Simulation summary

[r2SCAN meta-GGA] trigonal PtSe6SnV [P3m1]: density of electronic states g(E) within roughly 0.2 eV on either side of the Fermi level = 0.337 states/eV per atom, near-EF spin polarization = 73.75 %, maximum spin magnetic moment on a single atom = 1.605 Bohr magnetons
[DFT-LDA] tetragonal NbO6Pb2Ti [P4/mmm]: density of electronic states g(E) within roughly 0.2 eV on either side of the Fermi level = 0.243 states/eV per atom
[rev-vdW-DF2] rhombohedral ordered Ge0.5Si1.5C3 [R3m], at 1 GPa (remark: doubtful): density of electronic states g(E) within roughly 0.2 eV on either side of the Fermi level = 0.174 states/eV per atom
[revPBE] tetragonal ordered Mn3Sn0.5Ge0.5 [P4/mmm] (remark: not the ground state): density of electronic states g(E) within roughly 0.2 eV on either side of the Fermi level = 1.054 states/eV per atom, near-EF spin polarization = -2.48 %, maximum spin magnetic moment on a single atom = 2.115 Bohr magnetons
[r2SCAN meta-GGA] V2S5 [Cmmm]: density of electronic states g(E) within roughly 0.2 eV on either side of the Fermi level = 0.415 states/eV per atom, near-EF spin polarization = 39.07 %, maximum spin magnetic moment on a single atom = 1.066 Bohr magnetons
[LAK] cubic ordered Zr0.75Ti0.25C [Pm-3m]: density of electronic states g(E) within roughly 0.2 eV on either side of the Fermi level = 0.103 states/eV per atom
[DFT (PBE)] MnP-type FeP [Pnma], -0.5% biaxial strain in the (001) plane (remark: doubtful): density of electronic states g(E) within roughly 0.2 eV on either side of the Fermi level = 0.227 states/eV per atom
[DFT (PBEsol)] tetragonal Li2O4PbPd [I-4m2]: density of electronic states g(E) within roughly 0.2 eV on either side of the Fermi level = 0.209 states/eV per atom
[r2SCAN+rVV10] orthorhombic AgAu2Ge [Amm2]: density of electronic states g(E) within roughly 0.2 eV on either side of the Fermi level = 0.332 states/eV per atom
[DFT-LDA] orthorhombic ordered Cd1.5Zn1.5Ga [Amm2] (remark: doubtful): density of electronic states g(E) within roughly 0.2 eV on either side of the Fermi level = 0.284 states/eV per atom
[DFT (PBEsol)] OsTcO6 [P4/mmm], at 8 GPa: density of electronic states g(E) within roughly 0.2 eV on either side of the Fermi level = 0.282 states/eV per atom
[r2SCAN+rVV10] hexagonal NbS4W [P-6m2]: density of electronic states g(E) within roughly 0.2 eV on either side of the Fermi level = 0.420 states/eV per atom
[DFT (PBE)] orthorhombic CoCuSi2 [Pmc2_1], +1% biaxial strain in the (001) plane: density of electronic states g(E) within roughly 0.2 eV on either side of the Fermi level = 0.311 states/eV per atom
[RPBE] L10 FePd [P4/mmm]: density of electronic states g(E) within roughly 0.2 eV on either side of the Fermi level = 0.731 states/eV per atom, ⟨vF⟩ = 4.416 10⁵ m/s, near-EF spin polarization = -59.72 %, maximum spin magnetic moment on a single atom = 3.020 Bohr magnetons; vs measured: ordered moment = 3.01 μB (for Fe, extrapolated from room temperature to 0 K, by neutron diffraction)
[revTPSS] orthorhombic ordered NbAs0.5P0.5 [Imm2], -2.25% biaxial strain in the (001) plane: density of electronic states g(E) within roughly 0.2 eV on either side of the Fermi level = 0.176 states/eV per atom
[SCAN] orthorhombic Al2CoTi [Pmmm], on the lattice of TiCoCu2: density of electronic states g(E) within roughly 0.2 eV on either side of the Fermi level = 0.573 states/eV per atom, ⟨vF⟩ = 3.359 10⁵ m/s
[DFT-LDA] HfSe2 [P63/mmc] (remark: doubtful): density of electronic states g(E) within roughly 0.2 eV on either side of the Fermi level = 0.188 states/eV per atom
[DFT (PBEsol)] tetragonal Hf4N3 [I4/mmm], +1.5% uniaxial strain along [001], other dimensions held: density of electronic states g(E) within roughly 0.2 eV on either side of the Fermi level = 0.422 states/eV per atom, total energy per atom referenced to zero strain = 3.365 meV atom⁻¹, uniaxial tensile stress (negative in compression) = 6.024 GPa
[DFT (PBE)] trigonal N3Ta2 [P-3m1]: density of electronic states g(E) within roughly 0.2 eV on either side of the Fermi level = 0.376 states/eV per atom
[PW91] FeZrPTe2, sheet (remark: doubtful): density of electronic states g(E) within roughly 0.2 eV on either side of the Fermi level = 0.510 states/eV per atom
[DFT (PBEsol)] hexagonal CdSb [P6_3mc]: density of electronic states g(E) within roughly 0.2 eV on either side of the Fermi level = 0.515 states/eV per atom, ⟨vF⟩ = 7.125 10⁵ m/s
[rev-vdW-DF2] hexagonal Ag2AlCu [P-6m2], at 4 GPa: density of electronic states g(E) within roughly 0.2 eV on either side of the Fermi level = 0.204 states/eV per atom
[DFT (PBEsol)] α-BMo, +3% uniaxial strain along [100], other dimensions held: density of electronic states g(E) within roughly 0.2 eV on either side of the Fermi level = 0.354 states/eV per atom, total energy per atom referenced to zero strain = 15.29 meV atom⁻¹, uniaxial tensile stress (negative in compression) = 15.56 GPa
[revPBE] rhombohedral Al4IrPt3 [R3], +2% uniaxial strain along [0001], other dimensions held: density of electronic states g(E) within roughly 0.2 eV on either side of the Fermi level = 0.466 states/eV per atom